C2H5AgN2O5 (P21): theory against experiment

Volume. Calculations give 9.06 Å³/atom with r2SCAN+rVV10. Experiment gives 9.49 Å³/atom (150 K, diffraction).